DFT results

[r²SCAN] Tl2PdSi2 [P-3m1, no. 164] (remark: doubtful: it includes the strain energy of another functional's geometry): formation energy = 0.2 eV per atom
[GGA-PBE] Mo7WN8 [Cm, no. 8], at 3 GPa: volume = 10 A^3/atom
[PET-OMat-S (machine-learned potential)] BiO2 [P42/mnm, no. 136]: volume = 16 A^3/atom [measured: BiO2 (P21/m): volume 23.80 Å³/atom (298 K, diffraction)]
[GGA-PBE] NbSiC2 [P-4m2, no. 115]: formation energy = 0.2 eV per atom
[GGA-PBE] SnLi4SiP4 [Amm2, no. 38], at 6 GPa: volume = 17 A^3/atom
[DFT-LDA] GaN [P-6m2, no. 187]: VRH shear modulus G = 48.26 GPa, E_Hill = 125.5 GPa, elastic modulus C11 = 442.1 GPa, elastic modulus C12 = 256.0 GPa, elastic modulus C13 = 28.30 GPa [measured: GaN (P63mc): Young's modulus 295 GPa (nanoindentation); GaN (hexagonal, P63mc): shear modulus 121 GPa (Voigt average of measured single-crystal stiffnesses)]
[r²SCAN] NbTaK2O6 [C2, no. 5]: formation energy = -2.8 eV per atom
[PET-OMat-S (machine-learned potential)] SnBaS3 [R3m, no. 160]: elastic modulus C11 = 3.45 GPa, elastic modulus C12 = 105.2 GPa, elastic modulus C13 = 40.61 GPa, elastic modulus C33 = 47.29 GPa, elastic modulus C44 = -35.68 GPa
[PBE+D3(BJ)] In2BiSbTe6 [R3m, no. 160], +2% biaxial strain in the (001) plane: out-of-plane strain normal to (001) = -2.793 %
[r2SCAN+rVV10] VNdO3 [Pm-3m, no. 221], at 3 GPa: total magnetic moment per atom = 1.0 μ_B/atom
[PBEsol+D3(BJ)] Cd3ZnSe4 [P-43m, no. 215]: Poisson's ratio ν_H in the Hill approximation = 0.370, isotropic aggregate V_P = 3.802 km s⁻¹, v_t (polycrystal) = 1.728 km s⁻¹, Θ_D (elastic) = 196.7 K
[GGA-PBEsol] Ti2SnSr3O9 [P4/mmm, no. 123]: formation energy = -2.9 eV per atom